Computed values

Compound & Space group & Case & Theory & Result & experiment \\
\hline
Mg2TiO4 & P-3m1 & +4.5% shear strain between [1-100] and [0001] & RS-DDH & calculated band gap E$_{g}$ 7.25 eV & - \\
tetragonal CrReNi$_{8}$ & P4/m & - & r2SCAN & lowest optical phonon frequency at Γ (imaginary shown as negative) 153.4 1/cm & - \\
orthorhombic Ti$_{2}$CuAl$_{5}$ & Cmmm & - & PET-MAD-S 1.6 (machine-learned potential) & average volume per atom 14.8 Å³ per atom & - \\
rhombohedral SrPtAuZn & R3m & - & LDA & calculated band gap E$_{g}$ 0.00 eV & - \\
tetragonal Zr$_{2}$AuZn & I4/mmm & - & HSE06 & ΔH$_{f}$ -0.34 eV/atom & - \\
delafossite copper indium oxide & - & shear strain of +1.2% between the [0001] and [1$\bar{1}$00] directions & HSE06 & mean nearest-neighbour distance 1.924 angstrom; shortest center-to-vertex distance in the Cu coordination polyhedron 1.838 angstrom; distance from Cu to its farthest first-shell neighbor 1.838 angstrom & - \\
tetragonal PdAuIn$_{2}$ & P4/mmm & - & r²SCAN+rVV10 & calculated band gap E$_{g}$ 0.00 eV & - \\
orthorhombic Ti$_{3}$Ru & Immm & lattice parameters set to Zr$_{3}$Ru values & PET-OMat-S (machine-learned potential) & lowest optical phonon frequency at Γ (imaginary shown as negative) 53.16 1/cm & - \\
tetragonal YZrO$_{2}$ & P4/mmm & - & MACE-MPA-0 (machine-learned potential) & lowest optical phonon frequency at Γ (imaginary shown as negative) -66.73 1/cm & - \\
Mg2ZnCdTe4 & Pm & +2.4% biaxial strain in the (001) plane, other dimensions held & HSE06 & calculated E$_{g}$^dir 2.147 eV & - \\
SrZnO2 & R-3m & - & PBEsol+U & calculated E$_{g}$^dir 2.819 eV & SrZnO2 (Pnma): band gap 3.95 eV (nanostructure, optical absorption edge) \\
monoclinic BaCa$_{3}$Zn$_{4}$Ge$_{4}$ & C2/m & - & PBEsol & DOS within ~0.4 eV of E$_{F}$ 0.257 states/eV per atom; VRH shear modulus G 36.47 GPa; VRH-averaged elastic modulus E 88.63 GPa; highest Γ-point phonon frequency of the simulation cell 235.1 1/cm; energy of mixing ΔE$_{mix}$ (reference states: BaZnGe and CaZnGe, both in space group P63/mmc) 14.49 meV/atom; polycrystalline Poisson's ratio ν (Hill average) 0.215 & - \\